Calculated properties

formula & symmetry & functional & remark & result & observed \\
\hline
Zr3C & Immm & MACE-MPA-0 (machine-learned potential) & - & Hill shear modulus 39.98 GPa; Young's modulus (Voigt–Reuss–Hill average) 106.2 GPa; Voigt-Reuss-Hill Poisson ratio ν$_{VRH}$ 0.328; speed of sound (longitudinal, polycrystalline) 5.003 km/s; speed of sound (shear waves, polycrystal) 2.529 km/s; Debye temperature (elastic) 316.5 K & - \\
La6As3PSe2 & C2 & SevenNet-0 (machine-learned potential) & - & Hill shear modulus 26.78 GPa; Young's modulus (Voigt–Reuss–Hill average) 70.77 GPa; frequency of the highest optical mode at Γ in the computed cell 218.9 cm-1; enthalpy of mixing ΔH$_{mix}$ from the Immm end members La$_3$As$_2$Se and La$_3$P$_2$Se -0.285 meV atom⁻¹; Voigt-Reuss-Hill Poisson ratio ν$_{VRH}$ 0.321; speed of sound (longitudinal, polycrystalline) 4.126 km/s & - \\
Bi2 Cl1 In1 Te4 & C2/m & r²SCAN & - & Hill shear modulus 12.12 GPa; Young's modulus (Voigt–Reuss–Hill average) 31.08 GPa; frequency of the highest optical mode at Γ in the computed cell 172.6 cm-1; Voigt-Reuss-Hill Poisson ratio ν$_{VRH}$ 0.282; speed of sound (longitudinal, polycrystalline) 2.465 km/s; speed of sound (shear waves, polycrystal) 1.358 km/s & - \\
Au1 Ir1 Mg4 Sn2 & P$\bar{6}$m2 & PET-OMAD-S (machine-learned potential) & - & Hill shear modulus 26.70 GPa; Young's modulus (Voigt–Reuss–Hill average) 72.14 GPa; elastic stiffness constant C$_{11}$ 138.4 GPa; elastic stiffness constant C$_{12}$ 107.3 GPa; elastic stiffness constant C$_{13}$ 27.98 GPa; elastic stiffness constant C$_{33}$ 138.5 GPa & - \\
V5Zn & Cmmm & PET-MAD-S 1.6 (machine-learned potential) & - & Hill shear modulus 42.48 GPa; Young's modulus (Voigt–Reuss–Hill average) 116.2 GPa; Voigt-Reuss-Hill Poisson ratio ν$_{VRH}$ 0.368; speed of sound (longitudinal, polycrystalline) 5.535 km/s; speed of sound (shear waves, polycrystal) 2.528 km/s; Debye temperature (elastic) 357.8 K & - \\
Au1 Cu1 Pt2 & P4/mmm & MACE-MPA-0 (machine-learned potential) & - & Hill shear modulus 47.88 GPa; Young's modulus (Voigt–Reuss–Hill average) 131.7 GPa; elastic stiffness constant C$_{11}$ 265.3 GPa; elastic stiffness constant C$_{12}$ 101.1 GPa; elastic stiffness constant C$_{13}$ 160.8 GPa; elastic stiffness constant C$_{33}$ 200.5 GPa & - \\
Mo1 Ru1 Ta1 W1 & P4mm & SevenNet-l3i5 (machine-learned potential) & - & Hill shear modulus 52.65 GPa; Young's modulus (Voigt–Reuss–Hill average) 148.2 GPa; elastic stiffness constant C$_{11}$ 296.4 GPa; elastic stiffness constant C$_{12}$ 261.6 GPa; elastic stiffness constant C$_{13}$ 235.6 GPa; elastic stiffness constant C$_{33}$ 328.5 GPa & - \\
CsIF & I4/mmm & PET-MAD-S 1.6 (machine-learned potential) & - & Hill shear modulus 6.65 GPa; Young's modulus (Voigt–Reuss–Hill average) 17.79 GPa; elastic stiffness constant C$_{11}$ 23.14 GPa; elastic stiffness constant C$_{12}$ 9.72 GPa; elastic stiffness constant C$_{13}$ 13.77 GPa; elastic stiffness constant C$_{33}$ 60.60 GPa & - \\
Ag2 Hg1 Se2 Sn1 Te2 & Fmm2 & PET-OMAD-S (machine-learned potential) & - & Hill shear modulus 11.70 GPa; Young's modulus (Voigt–Reuss–Hill average) 32.32 GPa; Voigt-Reuss-Hill Poisson ratio ν$_{VRH}$ 0.382; speed of sound (longitudinal, polycrystalline) 3.057 km/s; speed of sound (shear waves, polycrystal) 1.337 km/s; Debye temperature (elastic) 144.5 K & - \\
As1 Ba4 I5 & C2/m & PET-OMat-S (machine-learned potential) & - & Hill shear modulus 5.86 GPa; Young's modulus (Voigt–Reuss–Hill average) 14.81 GPa; Voigt-Reuss-Hill Poisson ratio ν$_{VRH}$ 0.263; speed of sound (longitudinal, polycrystalline) 2.111 km/s; speed of sound (shear waves, polycrystal) 1.198 km/s; Debye temperature (elastic) 106.8 K & - \\
In4AlP5 & I-4m2 & GFN1-xTB (tight binding) & - & Hill shear modulus 26.57 GPa; Young's modulus (Voigt–Reuss–Hill average) 70.68 GPa; elastic stiffness constant C$_{11}$ 111.0 GPa; elastic stiffness constant C$_{12}$ 41.55 GPa; elastic stiffness constant C$_{13}$ 57.58 GPa; elastic stiffness constant C$_{33}$ 88.29 GPa & - \\
Pd1 Zn2 Zr3 & P4/mmm & MACE-MPA-0 (machine-learned potential) & - & Hill shear modulus 35.34 GPa; Young's modulus (Voigt–Reuss–Hill average) 95.20 GPa; elastic stiffness constant C$_{11}$ 133.5 GPa; elastic stiffness constant C$_{12}$ 100.3 GPa; elastic stiffness constant C$_{13}$ 90.88 GPa; elastic stiffness constant C$_{33}$ 111.9 GPa & - \\
Hf1 Ir1 Ru1 Tl1 & F$\bar{4}$3m & PET-OMAD-S (machine-learned potential) & - & Hill shear modulus 86.08 GPa; Young's modulus (Voigt–Reuss–Hill average) 226.3 GPa; elastic stiffness constant C$_{11}$ 279.6 GPa; elastic stiffness constant C$_{12}$ 164.9 GPa; elastic stiffness constant C$_{44}$ 113.0 GPa; Voigt-Reuss-Hill Poisson ratio ν$_{VRH}$ 0.314 & - \\
As2 Ga3 In1 P2 & P$\bar{4}$m2 & r²SCAN & - & Hill shear modulus 44.73 GPa; Young's modulus (Voigt–Reuss–Hill average) 111.9 GPa; elastic stiffness constant C$_{11}$ 141.8 GPa; elastic stiffness constant C$_{12}$ 26.21 GPa; elastic stiffness constant C$_{13}$ 54.01 GPa & - \\
Al5 As4 In2 Sb3 & R3m & MACE-MPA-0 (machine-learned potential) & - & Hill shear modulus 22.83 GPa; Young's modulus (Voigt–Reuss–Hill average) 60.10 GPa; elastic stiffness constant C$_{11}$ 88.51 GPa; elastic stiffness constant C$_{12}$ 35.65 GPa; elastic stiffness constant C$_{13}$ 34.92 GPa; elastic stiffness constant C$_{33}$ 103.5 GPa & - \\
Al1 B4 Sb5 & R3m & PET-OMat-S (machine-learned potential) & - & Hill shear modulus 51.34 GPa; Young's modulus (Voigt–Reuss–Hill average) 126.8 GPa; elastic stiffness constant C$_{11}$ 145.7 GPa; elastic stiffness constant C$_{12}$ 28.91 GPa; elastic stiffness constant C$_{13}$ 48.54 GPa; elastic stiffness constant C$_{33}$ 183.2 GPa & - \\
InGaAl3Sb5 & Imm2 & PET-MAD-S 1.6 (machine-learned potential) & - & Hill shear modulus 25.01 GPa; Young's modulus (Voigt–Reuss–Hill average) 64.05 GPa; Voigt-Reuss-Hill Poisson ratio ν$_{VRH}$ 0.281; theoretical Vickers hardness (H$_v$, empirical model) 3.776 GPa; speed of sound (longitudinal, polycrystalline) 4.147 km/s; speed of sound (shear waves, polycrystal) 2.290 km/s & - \\
In2 Pt3 W1 & P4/mmm & PET-OMat-S (machine-learned potential) & - & Hill shear modulus 37.74 GPa; Young's modulus (Voigt–Reuss–Hill average) 105.2 GPa; elastic stiffness constant C$_{11}$ 226.2 GPa; elastic stiffness constant C$_{12}$ 143.4 GPa; elastic stiffness constant C$_{13}$ 130.9 GPa; elastic stiffness constant C$_{33}$ 232.2 GPa & - \\
Ge3 Si1 V1 W1 & Cm & PET-OMAD-S (machine-learned potential) & - & Hill shear modulus 129.8 GPa; Young's modulus (Voigt–Reuss–Hill average) 310.6 GPa; Voigt-Reuss-Hill Poisson ratio ν$_{VRH}$ 0.196; speed of sound (longitudinal, polycrystalline) 6.046 km/s; speed of sound (shear waves, polycrystal) 3.716 km/s; Debye temperature (elastic) 504.8 K & - \\
Cd2 O1 Te1 & Pnma & GGA-PBEsol & - & Hill shear modulus 8.84 GPa; Young's modulus (Voigt–Reuss–Hill average) 25.26 GPa; Voigt-Reuss-Hill Poisson ratio ν$_{VRH}$ 0.428; speed of sound (longitudinal, polycrystalline) 3.190 km/s; speed of sound (shear waves, polycrystal) 1.132 km/s; Debye temperature (elastic) 136.3 K & - \\
NaFe2BiO6 & R3 & SevenNet-0 (machine-learned potential) & doubtful: it relaxed to a cell whose proportions differ from the given one's by over 8% & Hill shear modulus 42.82 GPa; Young's modulus (Voigt–Reuss–Hill average) 113.8 GPa; elastic stiffness constant C$_{11}$ 192.3 GPa; elastic stiffness constant C$_{12}$ 105.9 GPa; elastic stiffness constant C$_{13}$ 68.59 GPa; elastic stiffness constant C$_{33}$ 147.7 GPa & - \\
ordered NbMo$_{2.5}$W$_{0.5}$ & I4/mmm & PET-MAD-S 1.6 (machine-learned potential) & - & Hill shear modulus 85.80 GPa; Young's modulus (Voigt–Reuss–Hill average) 220.7 GPa; frequency of the highest optical mode at Γ in the computed cell 234.5 cm-1; enthalpy of mixing ΔH$_{mix}$ from the P4/mmm end members NbW$_3$ and NbMo$_3$ -14.37 meV atom⁻¹; Voigt-Reuss-Hill Poisson ratio ν$_{VRH}$ 0.286; speed of sound (longitudinal, polycrystalline) 5.134 km/s & - \\
Al2 Ca1 Ga1 Pt1 & I4mm & PET-OMat-S (machine-learned potential) & - & Hill shear modulus 32.62 GPa; Young's modulus (Voigt–Reuss–Hill average) 86.16 GPa; elastic stiffness constant C$_{11}$ 106.1 GPa; elastic stiffness constant C$_{12}$ 54.67 GPa; elastic stiffness constant C$_{13}$ 68.29 GPa; elastic stiffness constant C$_{33}$ 139.2 GPa & - \\
rock-salt InP & - & r²SCAN & - & Hill shear modulus 45.90 GPa; Young's modulus (Voigt–Reuss–Hill average) 116.5 GPa; elastic stiffness constant C$_{11}$ 164.9 GPa; elastic stiffness constant C$_{12}$ 43.76 GPa; frequency of the highest optical mode at Γ in the computed cell 271.7 cm-1; Voigt-Reuss-Hill Poisson ratio ν$_{VRH}$ 0.269 & InP (F-43m): shear modulus 34.3 GPa (isotropic average of measured elastic constants), Young's modulus 89 GPa, Poisson's ratio 0.36 \\
InGa3Te2S2 & P3m1 & DFT-LDA & - & Hill shear modulus 17.83 GPa; Young's modulus (Voigt–Reuss–Hill average) 44.95 GPa; elastic stiffness constant C$_{11}$ 77.91 GPa; elastic stiffness constant C$_{12}$ 25.49 GPa; elastic stiffness constant C$_{13}$ 14.41 GPa; elastic stiffness constant C$_{33}$ 38.42 GPa & - \\
Ba2 C2 Te1 & C2/m & MACE-MPA-0 (machine-learned potential) & doubtful: it relaxed to a cell whose proportions differ from the given one's by over 8% & Hill shear modulus 14.51 GPa; Young's modulus (Voigt–Reuss–Hill average) 38.53 GPa; Voigt-Reuss-Hill Poisson ratio ν$_{VRH}$ 0.327; speed of sound (longitudinal, polycrystalline) 3.518 km/s; speed of sound (shear waves, polycrystal) 1.782 km/s; Debye temperature (elastic) 189.4 K & - \\
As3 P1 Se6 & Pm & PET-OMat-S+D3(BJ) (machine-learned potential) & - & Hill shear modulus 17.49 GPa; Young's modulus (Voigt–Reuss–Hill average) 44.26 GPa; Voigt-Reuss-Hill Poisson ratio ν$_{VRH}$ 0.265 & - \\
AlGaAsSb & Cc & MACE-MPA-0 (machine-learned potential) & - & Hill shear modulus 28.75 GPa; Young's modulus (Voigt–Reuss–Hill average) 73.62 GPa; frequency of the highest optical mode at Γ in the computed cell 313.7 cm-1; enthalpy of mixing ΔH$_{mix}$ from the I$\bar{4}$2d end members Al$_2$AsSb and Ga$_2$AsSb -2.697 meV atom⁻¹; Voigt-Reuss-Hill Poisson ratio ν$_{VRH}$ 0.280; theoretical Vickers hardness (H$_v$, empirical model) 4.341 GPa & - \\
Pd1 Sb1 Se1 & Pmn2$_1$ & PET-MAD-S 1.6 (machine-learned potential) & - & Hill shear modulus 27.60 GPa; Young's modulus (Voigt–Reuss–Hill average) 74.54 GPa; Voigt-Reuss-Hill Poisson ratio ν$_{VRH}$ 0.350; speed of sound (longitudinal, polycrystalline) 3.987 km/s; speed of sound (shear waves, polycrystal) 1.915 km/s; Debye temperature (elastic) 226.8 K & - \\
O6 Pb1 Sr1 Ti2 & Pmm2 & GGA-PBEsol & - & Hill shear modulus 72.08 GPa; Young's modulus (Voigt–Reuss–Hill average) 180.9 GPa; Voigt-Reuss-Hill Poisson ratio ν$_{VRH}$ 0.255; speed of sound (longitudinal, polycrystalline) 5.736 km/s; speed of sound (shear waves, polycrystal) 3.289 km/s & - \\
Ag2 I4 Te1 & I4/m & MACE-MPA-0 (machine-learned potential) & - & Hill shear modulus 4.65 GPa; Young's modulus (Voigt–Reuss–Hill average) 10.64 GPa; elastic stiffness constant C$_{11}$ 11.45 GPa; elastic stiffness constant C$_{12}$ -3.19 GPa; elastic stiffness constant C$_{13}$ 4.12 GPa; elastic stiffness constant C$_{33}$ 19.31 GPa & - \\
Mn1 Zn4 & Im$\bar{3}$m & PET-OMat-S (machine-learned potential) & not the ground state & Hill shear modulus 21.09 GPa; Young's modulus (Voigt–Reuss–Hill average) 55.83 GPa; frequency of the highest optical mode at Γ in the computed cell 287.4 cm-1; Voigt-Reuss-Hill Poisson ratio ν$_{VRH}$ 0.324; speed of sound (longitudinal, polycrystalline) 3.836 km/s; speed of sound (shear waves, polycrystal) 1.960 km/s & - \\